Simulation summary

[PBE] tetragonal NiC3P4 in I-42m, no. 121, under 4 GPa pressure: length of lattice vector a = 4.501 angstrom, c-axis lattice parameter = 8.873 angstrom, crystal density = 4.038 g/cc, mean NN distance = 1.909 angstrom, mean distance between the carbon site and the 4 closest atoms = 1.919 angstrom
[PBE+D3(BJ)] Janus SnSSe in P3m1, no. 156: length of lattice vector a = 3.754 angstrom, c-axis lattice parameter = 5.909 angstrom, crystal density = 5.291 g/cc, mean NN distance = 2.643 angstrom, minimum first-shell coordination distance d_min of Se = 2.700 angstrom, longest Se–neighbour distance in the first coordination sphere = 2.700 angstrom
[PBEsol] orthorhombic InBAsP in Pmn21, no. 31, -1.6% (001) biaxial strain: length of lattice vector a = 3.632 angstrom, unit-cell edge length b = 7.476 angstrom, c-axis lattice parameter = 5.395 angstrom, crystal density = 5.249 g/cc, mean NN distance = 2.117 angstrom, minimum first-shell coordination distance d_min of In = 2.479 angstrom
[PBEsol] rhombohedral Sc6InN7 in R-3m, no. 166, -2% (0001) biaxial strain: length of lattice vector a = 3.124 angstrom, c-axis lattice parameter = 54.88 angstrom, crystal density = 5.182 g/cc, mean NN distance = 2.220 angstrom, minimum first-shell coordination distance d_min of In = 2.278 angstrom, longest In–neighbour distance in the first coordination sphere = 2.278 angstrom
[PBEsol] orthorhombic GeSc2SeTe3 in Imm2, no. 44: length of lattice vector a = 5.701 angstrom, unit-cell edge length b = 5.723 angstrom, c-axis lattice parameter = 11.46 angstrom, crystal density = 5.548 g/cc, mean NN distance = 2.792 angstrom, minimum first-shell coordination distance d_min of Se = 2.672 angstrom
[r2SCAN] rhombohedral Ni3Cu3Ge2 in R3m, no. 160, under 3 GPa pressure: length of lattice vector a = 4.012 angstrom, c-axis lattice parameter = 19.75 angstrom, crystal density = 9.265 g/cc, mean NN distance = 2.438 angstrom, d_avg (Ge site to first-shell neighbours) = 2.563 angstrom
[PBE+U] hexagonal Mg3Eu4Ga2Sn3 in P63/mmc, no. 194: length of lattice vector a = 6.272 angstrom, c-axis lattice parameter = 19.74 angstrom
[PBE] R8 Si in R-3, +1% biaxial strain in the (0001) plane: length of lattice vector a = 9.535 angstrom, c-axis lattice parameter = 5.632 angstrom, crystal density = 2.524 g/cc, mean NN distance = 2.374 angstrom, minimum first-shell coordination distance d_min of Si = 2.367 angstrom, longest Si–neighbour distance in the first coordination sphere = 2.427 angstrom [observed: unstrained Si (cubic, Fd-3m): density 2.33 g/cm³ (298 K)]
[r²SCAN+D3(BJ)] patronite VS4 in C2/c: length of lattice vector a = 12.66 angstrom, unit-cell edge length b = 10.39 angstrom, c-axis lattice parameter = 6.754 angstrom, crystal density = 2.892 g/cc, mean NN distance = 2.087 angstrom, interaxial angle β in the conventional cell = 112.1 degrees [observed: b = 10.42 Å (structure refinement, on the paper's own axes), density 2.81 g/cm³ (patronite)]
[PBE] ferroelectric LiTaO3 in R3c, -0.5% biaxial strain in the (0001) plane: length of lattice vector a = 5.167 angstrom, c-axis lattice parameter = 13.97 angstrom, crystal density = 7.276 g/cc, mean NN distance = 1.952 angstrom, minimum first-shell coordination distance d_min of Li = 2.048 angstrom, longest Li–neighbour distance in the first coordination sphere = 2.307 angstrom [observed: unstrained LiTaO3 (R3c): a = 5.152, c = 13.778 Å (stoichiometric composition), density 7.465 g/cm³ (congruent, 48.5% Li/(Li+Ta), bulk)]
[r2SCAN] orthorhombic Ba3HfTi2O9 in Amm2, no. 38, uniaxial [001] strain of +1.2%: length of lattice vector a = 12.00 angstrom, unit-cell edge length b = 5.798 angstrom, c-axis lattice parameter = 5.900 angstrom, crystal density = 6.715 g/cc, mean NN distance = 2.107 angstrom, minimum first-shell coordination distance d_min of Ti = 1.851 angstrom
[PBE] trigonal Al2NP in P3m1, no. 156, +1% (11-20) biaxial strain: length of lattice vector a = 3.506 angstrom, c-axis lattice parameter = 5.850 angstrom, crystal density = 2.662 g/cc, mean NN distance = 2.041 angstrom, minimum first-shell coordination distance d_min of Al = 1.917 angstrom, longest Al–neighbour distance in the first coordination sphere = 2.098 angstrom